Computed values

DFT (PBE) predicts that Mg2CdZnO4 [No. 156] (P3m1 site ordering, fraction of unlike pairs = 40%) has a cell volume per atom of 13 Å³/atom.
PBE0@PBE predicts that In2AlGaO6 [No. 146] ((0001) in-plane biaxial strain of -1%) has a theoretical minimum vertical band gap of 4.330 eV.
MACE-MPA-0 (machine-learned potential) predicts that MoPt [No. 123] (remark: without LO-TO splitting) has a highest-frequency Γ mode without LO–TO splitting of 168 cm⁻¹.
DFT (PBEsol) predicts that GaAl2N3 [No. 156] ((11-20) in-plane biaxial strain of +1%) has a strain energy per atom of 2.821 meV/atom and an avg. in-plane stress (+ = tension) of 4.279 GPa.
DFT (PBEsol) predicts that MnFeNi2 [Pmmm] (+2.4% shear strain between [010] and [001]) (remark: not the ground state) has a net spin moment of 1.2 μB/atom.
DFT (PBEsol) gives WBiI [P-6m2] (remark: doubtful: it includes the strain energy of another functional's geometry) a formation energy from the elements of 0.5 eV atom⁻¹.
DFT (PBEsol) gives M'-YTaO4 [P2/c] a cell volume per atom of 12 Å³/atom. In experiments on YTaO4 (P2/c), the volume is 12.21 Å³/atom (diffraction).
DFT (PBEsol) predicts that a sheet of BaSnO2 (at the lattice parameters of PbSnO2) (remark: doubtful) has an IP of 4.5 eV.
SevenNet-l3i5 (machine-learned potential) predicts that CaMg2Sb2 [No. 164] (at the lattice parameters of CaMg2Bi2) has a min. optical phonon freq. at Γ (imag. as negative) of 58.92 cm⁻¹.
PBE+D3(BJ) predicts that AlPN2 [No. 187] has a theoretical energy band gap of 0.0 eV.
MACE-MPA-0 (machine-learned potential) gives In3AlSb3As [No. 6] a cell volume per atom of 33 Å³/atom.
PBE+U predicts that CoZnRhO4 [No. 91] has a cell volume per atom of 11 Å³/atom.
DFT (PBEsol) predicts that Mg2HgS2Se [P3m1] (on the lattice of Cd2HgS2Se) has a min. optical phonon freq. at Γ (imag. as negative) of 37.80 cm⁻¹.
hybrid DFT (HSE06) gives Al2NP [No. 187] a theoretical energy band gap of 1.3 eV.
DFT (PBEsol) gives Ga3P2As [No. 44] a lattice parameter a of 3.896 angstrom, a unit-cell parameter b of 11.69 angstrom, a c-axis lattice parameter of 5.508 angstrom, a ρ of 4.584 g/cc and an average nearest-neighbour interatomic distance of 2.367 angstrom.
DFT (PBE) gives YIrC2 [No. 38] a D(E) averaged from about 0.2 eV below to about 0.2 eV above E_F of 0.241 states/eV per atom and an average Fermi velocity of 4.037 10⁵ m/s.
DFT (r2SCAN) predicts that tetragonal TiH2 (remark: without LO-TO splitting) has a highest-frequency Γ mode without LO–TO splitting of 1409 cm⁻¹.
DFT (r2SCAN) predicts that L12 Ag3Mg has a D(E) averaged from about 0.2 eV below to about 0.2 eV above E_F of 0.276 states/eV per atom.
SevenNet-0 (machine-learned potential) gives Hf2GeO6 [No. 71] a cell volume per atom of 10 Å³/atom.
MACE-MPA-0 (machine-learned potential) predicts that BiScO3 [Pm-3m] has a cell volume per atom of 14 Å³/atom. Experimentally, BiScO3 (C2) has a volume of 13.73 Å³/atom (diffraction).
DFT (PBEsol) gives Al5As4Sb [No. 119] (+1% biaxial (001) strain at constant perpendicular cell length) (remark: without LO-TO splitting) a highest-frequency Γ mode without LO–TO splitting of 365 cm⁻¹.
DFT (PBEsol) predicts that gamma-TiCu (remark: without LO-TO splitting) has a highest-frequency Γ mode without LO–TO splitting of 310 cm⁻¹.
RPBE gives BaTiO2S [P4/mmm] a cell volume per atom of 17 Å³/atom.
HSE06@PBE gives Sn2GeTe3 [P-3m1] (+0.8% uniaxial strain along [1-100]) a theoretical minimum vertical band gap of 0.359 eV.
DFT (r2SCAN) predicts that Cs2ClBr [P4/mmm] (+1.5% biaxial strain in the (001) plane) has a hole effective mass (harmonic mean over directions) of 1.196 m_0, a strain energy per atom of 1.638 meV/atom and an avg. in-plane stress (+ = tension) of 0.545 GPa.
HSE06@PBE gives a sheet of As2Te3 a conduction band minimum below the vacuum level of 3.4 eV.
DFT (r2SCAN) predicts that CSi3 [No. 156] ((0001) in-plane biaxial strain of +1.2%) has a cell volume per atom of 15 Å³/atom.
DFT (PBE) gives rock-salt CrN [No. 225] (remark: not the ground state) a stiffness matrix element C12 of 121.3 GPa, a stiffness matrix element C44 of 92.07 GPa, a largest local spin magnetic moment μ_spin of 2.382 Bohr magnetons, a polycrystalline Poisson's ratio ν (Hill average) of 0.283, an isotropic aggregate V_P of 7.538 km/s and an aggregate shear-wave velocity V_S of 4.149 km/s. Measurements on it find an ordered moment of 2.4 μB (for Cr, in the orthorhombic phase below the Néel point, by neutron diffraction). Measurements on CrN (Fm-3m) find a Poisson's ratio of 0.22 (film).
DFT (PBE) gives 3C-AlN (remark: doubtful) a hole effective mass (harmonic mean over directions) of 0.646 m_0.
PBEsol+U gives BaTiO3 [No. 38] (remark: doubtful) a hole effective mass (harmonic mean over directions) of 1.179 m_0.
MS2 gives GaAl3B2P6 [No. 8] ((100) in-plane biaxial strain of -4.5%) a theoretical minimum vertical band gap of 0.802 eV.
DFT (PBE) gives Hf2Sn2PI [No. 99] a VRH shear modulus G of 31.33 GPa, an isotropic Young's modulus in the Voigt–Reuss–Hill (VRH) scheme of 84.13 GPa, a stiffness matrix element C11 of 139.0 GPa, a stiffness matrix element C12 of 69.06 GPa, a stiffness matrix element C13 of 50.02 GPa and a stiffness matrix element C33 of 188.4 GPa.